{"formula": "calcite (CaCO3)", "case": "at 2 gigapascals", "lab value": "CaCO3 (calcite (Iceland spar), R-3c) at ambient pressure: density = 2.7 g/cm³ (290 K); CaCO3 (trigonal, R-3c) at ambient pressure: a = 4.99, c = 17.002 Å", "xc": "DFT-PBEsol", "lattice parameter a [Å]": 4.987, "c lattice constant [Å]": 16.58, "density ρ [g/cm³]": 2.793, "average nearest-neighbour interatomic distance [Å]": 1.500, "shortest bond length from Ca to its first coordination sphere [Å]": 2.329, "distance from calcium to the furthest atom in its first coordination sphere [Å]": 2.329}
{"formula": "Mn3Cu3AsSb2", "sg": "P3m1, #156", "xc": "DFT-PBE", "density of electronic states g(E) within roughly 0.2 eV on either side of the Fermi level [states/eV per atom]": 0.494, "spin polarization around the Fermi energy [%]": -24.77, "largest local magnetic moment (spin contribution) [μB]": 3.816}
{"formula": "ZnHg4Te5", "sg": "I-4m2, #119", "case": "ε_biax = +0.75% in the (110) plane", "xc": "DFT-PBE", "strain along the (110) plane normal [%]": -0.990}
{"formula": "Mn2NiAuPb2", "sg": "R3m", "xc": "PET-OMat-S (machine-learned potential)", "lowest zone-center optical phonon frequency (negative if imaginary) [cm⁻¹]": 47.31}
{"formula": "HgZn3SeTe3", "sg": "R3m, #160", "xc": "Stillinger-Weber (force field)", "Voigt–Reuss–Hill shear modulus [GPa]": 19.53, "modulus of elasticity (Hill average) [GPa]": 52.20, "elastic stiffness coefficient c11 [GPa]": 77.81, "elastic stiffness coefficient c12 [GPa]": 39.80, "elastic stiffness coefficient c13 [GPa]": 39.05, "elastic stiffness coefficient c33 [GPa]": 88.80}
{"formula": "Ni10ErSi2", "sg": "P4/nmm, #129", "lab value": "volume = 11.95 Å³/atom (diffraction)", "xc": "DFT-PBE", "atomic volume [Å³ per atom]": 11.9}
{"formula": "Sc2YN3", "sg": "C2/m, #12", "case": "ε_biax = +2% in the (100) plane", "xc": "DFT (r2SCAN)", "remark": "doubtful", "E_strained − E_unstrained [meV per atom]": 13.20}
{"formula": "ZnNiLa2O6", "sg": "R-3, #148", "case": "+3% [0001] uniaxial strain", "xc": "DFT-PBEsol", "lattice parameter a [Å]": 5.445, "c lattice constant [Å]": 13.41, "density ρ [g/cm³]": 7.203, "average nearest-neighbour interatomic distance [Å]": 2.001, "shortest bond length from Ni to its first coordination sphere [Å]": 1.880, "distance from nickel to the furthest atom in its first coordination sphere [Å]": 1.880}